Computed values

CuIn2 [Fddd]
functional: DFT-r2SCAN
ΔHf: -0.02 eV per atom

tetragonal CrRb2Cl4 [I4/mmm, tetragonal]
functional: r²SCAN+U+rVV10
volume: 28.3 Å³ per atom
measured: volume = 29.78 Å³/atom (diffraction)

tetragonal Ga5Ti2Zr [I4/mmm, tetragonal]
functional: DFT-r2SCAN
average Zr Bader charge: 1.28 e
average Ti Bader charge: 0.93 e
average Ga Bader charge: -0.63 e

cubic MgY6Te8 [Fm-3m, cubic]
functional: r²SCAN+rVV10
ε2^inter(0.5 eV): 2.3
ε2^inter(0.75 eV): 1.3
ε2^inter(1 eV): 3.0
ε2^inter(1.25 eV): 5.0
ε2^inter(1.5 eV): 2.8
ε2^inter(2 eV): 1.4

monoclinic InK3Cl6 [P21/c, monoclinic]
functional: r²SCAN+rVV10
dE_g/dP: 55.5 meV/GPa
computed ∂Eg/∂(ln V): -1.20 eV
computed V(∂Eg^dir/∂V): -1.20 eV
bulk modulus −V(∂P/∂V): 21.5 GPa

tetragonal Sn3Au4PdSr2 [P-4m2, tetragonal]
functional: DFT-r2SCAN
n(Sn 5p) per atom summed over filled states: 3.2
band center ε_5p − EF of occupied Sn states: -2.98 eV

tetragonal OsMnNa2O6 [I4/m, tetragonal]
functional: r²SCAN+U
nearest-neighbour bond length d(Os–O): 1.85 Å
nearest-neighbour bond length d(Mn–O): 1.91 Å
nearest-neighbour bond length d(Na–O): 2.44 Å

orthorhombic Pt3Rh3Ta2 [Pmmm, orthorhombic]
functional: DFT-r2SCAN
real part of the relative permittivity at 633 nm: 26
ε2 at 633 nm: 34

orthorhombic Zn2Ag2Ba3 [Immm, orthorhombic]
functional: DFT-r2SCAN
ε2^inter(0.5 eV): 56
ε2^inter(0.75 eV): 35
ε2^inter(1 eV): 32
ε2^inter(1.25 eV): 27
ε2^inter(1.5 eV): 21
ε2^inter(2 eV): 9.6

monoclinic HfSc2Cs2Se6 [C2/m, monoclinic]
functional: r²SCAN+rVV10
volume: 30.3 Å³ per atom

trigonal Rh3ZrMg2 [P-3m1, trigonal]
functional: DFT-r2SCAN
B/G: 2.13
longitudinal wave speed cL: 5.54 km/s
transverse wave speed cT: 2.97 km/s
average speed of sound: 3.32 km/s
T_Debye: 395 K
minimum lattice contribution to the thermal conductivity: 1.0 W/(m·K)

rhombohedral CoMn3Nb2 [R-3m, rhombohedral]
functional: DFT-r2SCAN
average Nb Bader charge: 0.73 e
average Mn Bader charge: -0.21 e
average Co Bader charge: -0.85 e

orthorhombic CrMoW6 [Cmmm, orthorhombic]
functional: DFT-r2SCAN
computed energy gap: 0.00 eV

monoclinic Au2Ba5N2 [C2/m, monoclinic]
functional: r²SCAN+rVV10
Ba 5d contribution to N(EF) in states per eV per Ba atom: 0.24
Au 5d contribution to N(EF) in states per eV per Au atom: 0.016
N 2p contribution to N(EF) in states per eV per N atom: 0.14

monoclinic Ni2Li4OF7 [Cm, monoclinic]
functional: r²SCAN+U
nearest-neighbour bond length d(Li–F): 1.88 Å
nearest-neighbour bond length d(Ni–O): 1.89 Å

orthorhombic Ru3Ta [Pnma, orthorhombic]
functional: DFT-r2SCAN
400–700 nm absorption cross section per volume of a sphere in water in the small-particle limit: 7.6 μm²/μm³
700–1350 nm absorption cross section per volume of a sphere in water in the small-particle limit: 2.6 μm²/μm³

monoclinic Ba2PuO10As2 [C2/m, monoclinic]
functional: r²SCAN+U
depth of the opposite-spin VBM below the overall VBM: 0.07 eV
E_CBM(opposite spin) − E_CBM: 0.32 eV

Ba3Sr2Ca4Mg3Si6O24 [P3]
functional: DFT-r2SCAN
n(Ba 5p) per atom summed over filled states: 5.9
VBM-referenced center of mass of the occupied Ba 5p partial DOS: -10.10 eV
n(Si 3p) per atom summed over filled states: 0.9
VBM-referenced center of mass of the occupied Si 3p partial DOS: -3.55 eV
n(O 2p) per atom summed over filled states: 5.3
VBM-referenced center of mass of the occupied O 2p partial DOS: -2.05 eV

triclinic C9H13N5S2 [P-1, triclinic]
functional: r²SCAN+rVV10 shifted to the HSE06 gap
refractive index (589 nm, 44° from c): 1.62
RI (λ = 589 nm, close to the ac-plane normal): 2.06
real part of the refractive index at 589 nm with the electric field 28° off the a axis: 2.19

Sr2Se3 [C2/c]
functional: r²SCAN+rVV10
NN Se–Se separation: 2.46 Å
nearest-neighbour bond length d(Sr–Se): 3.03 Å

C30H34 [P-1]
functional: r²SCAN+rVV10
density of states effective mass for electrons: 3.3 m0
Nc at room temperature: 1.5e+20 cm⁻³
energy offset of the second conduction band from the first: 2.18 eV
effective hole mass: 3.2 m0
DOS effective mass m*_DOS (holes): 6.1 m0
NV (300 K): 3.8e+20 cm⁻³

orthorhombic Ga3Zn3Nb2 [Pmmm, orthorhombic]
functional: DFT-r2SCAN
remark: metallic, and in good metals electrons carry most of the heat
B/G: 1.71
longitudinal wave speed cL: 5.50 km/s
transverse wave speed cT: 3.15 km/s
average speed of sound: 3.50 km/s
T_Debye: 421 K
minimum lattice contribution to the thermal conductivity: 1.1 W/(m·K)

monoclinic SnCr2Na2S6 [C2/m, monoclinic]
functional: DFT-r2SCAN
ΔHf: -1.08 eV per atom

monoclinic Pt2Nb5Ta4 [C2/m, monoclinic]
functional: DFT-r2SCAN
NN Nb–Nb separation: 2.78 Å
nearest-neighbour bond length d(Nb–Pt): 2.78 Å
nearest-neighbour bond length d(Ta–Nb): 2.79 Å
nearest-neighbour bond length d(Ta–Pt): 2.86 Å